We ran r²SCAN on Sc4Pd2AgIn (R-3m) (under biaxial strain of +1% in the (11-20) plane) and found that its lattice parameter c is 23.80 angstrom, its volumetric mass density is 6.478 g/cm3, its avg. NN distance rNN is 2.892 angstrom, its d_min(Sc–first shell) is 2.868 angstrom, its maximum first-shell bond length around scandium is 3.387 angstrom and its out-of-plane strain ε⊥ for the (11-20) orientation is -1.064 %.
We ran GGA-PBEsol on BaSr2Ti3O9 (P4/mmm) (under biaxial strain of +3% in the (100) plane) and found that its lattice parameter c is 12.12 angstrom, its volumetric mass density is 5.282 g/cm3, its avg. NN distance rNN is 2.130 angstrom, its d_min(Ba–first shell) is 2.792 angstrom, its maximum first-shell bond length around barium is 2.899 angstrom and its out-of-plane strain ε⊥ for the (100) orientation is -1.715 %.
When stannite Cu2CdSiTe4 (under biaxial strain of -4.5% in the (100) plane) is calculated with HSE, the lattice parameter c is 11.37 angstrom, the volumetric mass density is 5.956 g/cm3, the avg. NN distance rNN is 2.564 angstrom, the d_min(Cu–first shell) is 2.559 angstrom and the maximum first-shell bond length around copper is 2.565 angstrom. Experimentally, unstrained Cu2CdSiTe4 (tetragonal, I-42m) has c = 11.771 Å and a density of 5.8811 g/cm³ (calculated from X-ray cell).
When In3Bi3Se7S (R3m) (under biaxial strain of +0.75% in the (11-20) plane) is calculated with r²SCAN, the lattice parameter c is 20.58 angstrom, the volumetric mass density is 6.101 g/cm3, the avg. NN distance rNN is 2.733 angstrom, the d_min(Se–first shell) is 2.683 angstrom and the maximum first-shell bond length around selenium is 2.988 angstrom.
When MgHg3S2Se2 (R3m) is calculated with GGA-PBEsol (remark: doubtful), the lattice parameter c is 41.22 angstrom.
We ran HSE on ordered BeS0.5Se0.5 (I-42d) (under biaxial strain of -2% in the (100) plane) and found that its lattice parameter c is 9.787 angstrom, its volumetric mass density is 3.526 g/cm3, its avg. NN distance rNN is 2.120 angstrom, its d_min(S–first shell) is 2.092 angstrom, its maximum first-shell bond length around sulfur is 2.096 angstrom and its out-of-plane strain ε⊥ for the (100) orientation is 1.512 %.
When CaZnBiSb (I4/mmm) (under biaxial strain of -1% in the (100) plane) is calculated with r²SCAN, the lattice parameter c is 21.78 angstrom, the volumetric mass density is 6.807 g/cm3, the avg. NN distance rNN is 2.997 angstrom, the d_min(Sb–first shell) is 2.762 angstrom, the maximum first-shell bond length around antimony is 2.787 angstrom and the out-of-plane strain ε⊥ for the (100) orientation is 0.743 %.
When zinc selenate (I4_1/a) (ε_[100] = +1.5%, uniaxial) is calculated with r2SCAN+D3(BJ) (remark: doubtful: two programs disagree under rev-vdW-DF2), the lattice parameter c is 13.31 angstrom.
We ran r²SCAN on Y4Ir3Au (P4/mmm) (ε_[100] = +2%, uniaxial) and found that its lattice parameter c is 14.21 angstrom, its volumetric mass density is 11.27 g/cm3, its avg. NN distance rNN is 2.972 angstrom, its d_min(Y–first shell) is 2.942 angstrom, its maximum first-shell bond length around yttrium is 3.465 angstrom and its average lateral strain is -0.828 %.
When Y3Ru2In (P4/mmm) (ε_[100] = -1%, uniaxial) is calculated with r²SCAN, the lattice parameter c is 11.01 angstrom, the volumetric mass density is 7.389 g/cm3, the avg. NN distance rNN is 2.984 angstrom, the d_min(Y–first shell) is 2.906 angstrom, the maximum first-shell bond length around yttrium is 3.472 angstrom and the average lateral strain is 0.338 %.
We ran HSE on CsNa2SbSe4 (I-42m) (-0.8% uniaxial strain along [100]) and found that its lattice parameter c is 9.326 angstrom, its volumetric mass density is 3.734 g/cm3, its avg. NN distance rNN is 2.740 angstrom, its d_min(Se–first shell) is 2.477 angstrom, its maximum first-shell bond length around selenium is 2.477 angstrom and its average lateral strain is 0.280 %.
When Na2ScInCl6 (R3) (+2.25% uniaxial strain along [1-100]) is calculated with GGA-PBEsol, the lattice parameter c is 36.19 angstrom, the volumetric mass density is 2.621 g/cm3, the avg. NN distance rNN is 2.596 angstrom, the d_min(Na–first shell) is 2.706 angstrom, the maximum first-shell bond length around sodium is 3.018 angstrom and the average lateral strain is -0.917 %.
We ran r2SCAN+rVV10 on germanium carbide (P6_3/mmc) (remark: doubtful: two programs disagree under rev-vdW-DF2) and found that its lattice parameter c is 7.209 angstrom.
We ran r²SCAN on PtAuF6 (R-3) (under an applied pressure of 4 GPa) (remark: doubtful) and found that its lattice parameter c is 14.48 angstrom and its mean distance between the gold site and the 6 closest atoms is 2.249 angstrom.
We ran r²SCAN on BaMgCu2P2 (P-3m1) (under biaxial strain of +3% in the (10-10) plane) and found that its lattice parameter c is 8.062 angstrom, its volumetric mass density is 4.991 g/cm3, its avg. NN distance rNN is 2.571 angstrom, its d_min(Cu–first shell) is 2.342 angstrom, its maximum first-shell bond length around copper is 2.391 angstrom and its out-of-plane strain ε⊥ for the (10-10) orientation is -1.875 %.
When Y6NiGe2 (P-62m) (under biaxial strain of -2% in the (10-10) plane) is calculated with r²SCAN, the lattice parameter c is 4.145 angstrom, the volumetric mass density is 5.513 g/cm3, the avg. NN distance rNN is 2.968 angstrom, the d_min(Y–first shell) is 2.854 angstrom, the maximum first-shell bond length around yttrium is 3.548 angstrom and the out-of-plane strain ε⊥ for the (10-10) orientation is 2.307 %.
When TaTi (P4/nmm) (+1.5% biaxial strain in the (100) plane) is calculated with r²SCAN, the lattice parameter c is 6.565 angstrom, the volumetric mass density is 10.62 g/cm3, the avg. NN distance rNN is 2.831 angstrom, the d_min(Ta–first shell) is 2.822 angstrom, the maximum first-shell bond length around tantalum is 3.365 angstrom and the out-of-plane strain ε⊥ for the (100) orientation is -1.846 %.
We ran r2SCAN+D3(BJ) on Hf3Te2 (I4/mmm) (ε_[100] = +0.75%, uniaxial) and found that its lattice parameter c is 18.17 angstrom, its volumetric mass density is 10.64 g/cm3, its avg. NN distance rNN is 2.935 angstrom, its d_min(Te–first shell) is 2.914 angstrom, its maximum first-shell bond length around tellurium is 3.020 angstrom and its average lateral strain is -0.256 %. Measurements on unstrained Hf3Te2 (I4/mmm) find a = 3.684, c = 17.901 Å (cell quoted from ICSD entry 75936).
When CaLiGa3 (I-4m2) (-3% uniaxial strain along [100]) is calculated with r²SCAN, the lattice parameter c is 11.12 angstrom, the volumetric mass density is 4.459 g/cm3, the avg. NN distance rNN is 2.658 angstrom, the d_min(Ga–first shell) is 2.490 angstrom, the maximum first-shell bond length around gallium is 2.594 angstrom and the average lateral strain is 0.783 %.
We ran r²SCAN on ScCuPb (P-62m) (under biaxial strain of -0.8% in the (10-10) plane) and found that its lattice parameter c is 4.343 angstrom, its volumetric mass density is 8.837 g/cm3, its avg. NN distance rNN is 2.783 angstrom, its d_min(Pb–first shell) is 2.692 angstrom, its maximum first-shell bond length around lead is 2.968 angstrom and its out-of-plane strain ε⊥ for the (10-10) orientation is 0.739 %.
We ran r²SCAN on HfZr4Zn (P4/mmm) (under biaxial strain of -0.75% in the (100) plane) and found that its lattice parameter c is 12.41 angstrom, its volumetric mass density is 7.852 g/cm3, its avg. NN distance rNN is 3.031 angstrom, its d_min(Zn–first shell) is 2.898 angstrom, its maximum first-shell bond length around zinc is 3.245 angstrom and its out-of-plane strain ε⊥ for the (100) orientation is 0.749 %.
We ran GGA-PBEsol on V3Mn4Si (R-3m) (ε_[1-100] = -1%, uniaxial) and found that its lattice parameter c is 19.68 angstrom, its volumetric mass density is 7.441 g/cm3, its avg. NN distance rNN is 2.401 angstrom, its d_min(V–first shell) is 2.386 angstrom, its maximum first-shell bond length around vanadium is 2.861 angstrom and its average lateral strain is 0.297 %.
When Al4SnGeTe2 (I-4) (ε_[110] = +1.2%, uniaxial) is calculated with HSE, the lattice parameter c is 12.20 angstrom, the volumetric mass density is 4.013 g/cm3, the avg. NN distance rNN is 2.562 angstrom, the d_min(Ge–first shell) is 2.471 angstrom, the maximum first-shell bond length around germanium is 2.478 angstrom and the average lateral strain is -0.283 %.
When CoAl6Ge2 (P-6) (-3% uniaxial strain along [11-20]) is calculated with r²SCAN, the lattice parameter c is 3.780 angstrom, the volumetric mass density is 4.181 g/cm3, the avg. NN distance rNN is 2.439 angstrom, the d_min(Co–first shell) is 2.343 angstrom, the maximum first-shell bond length around cobalt is 2.498 angstrom and the average lateral strain is 1.123 %.
We ran HSE on Ba2SbBr (R-3m) (remark: doubtful: two programs disagree under PBEsol) and found that its lattice parameter c is 23.68 angstrom.
When Hg2Zn3S2Te3 (R3m) (ε_[1-100] = +3%, uniaxial) is calculated with r²SCAN, the lattice parameter c is 52.16 angstrom, the volumetric mass density is 6.236 g/cm3, the avg. NN distance rNN is 2.530 angstrom, the d_min(Zn–first shell) is 2.314 angstrom, the maximum first-shell bond length around zinc is 2.656 angstrom and the average lateral strain is -0.928 %.
We ran r²SCAN on BaCuO2 (P4/nmm) (remark: doubtful) and found that its lattice parameter c is 7.804 angstrom.
We ran r2SCAN+D3(BJ) on CO2 (C2/c) (at 6 GPa) (remark: doubtful) and found that its lattice parameter c is 4.631 angstrom.
We ran r²SCAN on L11 PtCu (under biaxial strain of +1.6% in the (10-10) plane) and found that its lattice parameter c is 13.01 angstrom, its volumetric mass density is 15.45 g/cm3, its avg. NN distance rNN is 2.677 angstrom, its d_min(Pt–first shell) is 2.677 angstrom, its maximum first-shell bond length around platinum is 2.761 angstrom and its out-of-plane strain ε⊥ for the (10-10) orientation is -1.319 %. Experimentally, unstrained PtCu (L1_1 (rhombohedral, ordered), R-3m) has a = 2.7, c = 12.9 Å. Experimentally, unstrained PtCu (rhombohedral mineral, R-3m) has a density of 15.63 g/cm³ (calculated from X-ray cell).
We ran r²SCAN on BaScB2O6 (R-3) (ε_[1-100] = +2%, uniaxial) and found that its lattice parameter c is 16.72 angstrom, its volumetric mass density is 3.776 g/cm3, its avg. NN distance rNN is 1.595 angstrom, its d_min(Ba–first shell) is 2.964 angstrom, its maximum first-shell bond length around barium is 3.399 angstrom and its average lateral strain is -0.720 %.
We ran r²SCAN on NaLaTi2O6 (P4/mmm) (+2% biaxial strain in the (100) plane) and found that its lattice parameter c is 7.983 angstrom, its volumetric mass density is 4.884 g/cm3, its avg. NN distance rNN is 2.104 angstrom, its d_min(La–first shell) is 2.670 angstrom, its maximum first-shell bond length around lanthanum is 2.745 angstrom and its out-of-plane strain ε⊥ for the (100) orientation is -1.236 %.
We ran HSE on BaRhO6I (P312) (at 5 GPa) and found that its lattice parameter c is 5.630 angstrom, its volumetric mass density is 5.926 g/cm3, its d_min(Ba–first shell) is 2.605 angstrom, its maximum first-shell bond length around barium is 2.605 angstrom and its volume change is -4.497 %.